Computed values

CGe5 (I-4m2) by PET-OMAD-S (machine-learned potential) (remark: without LO-TO splitting) => highest optical phonon frequency at Γ 518 cm⁻¹
rock-salt PbTe (Fm-3m), +0.5% biaxial strain in the (001) plane by PBEsol (remark: without LO-TO splitting) => highest optical phonon frequency at Γ 45 cm⁻¹; vs measured: unstrained PbTe (Fm-3m): highest zone-centre phonon 31.7 cm⁻¹ (a transverse optical mode, at 300 K)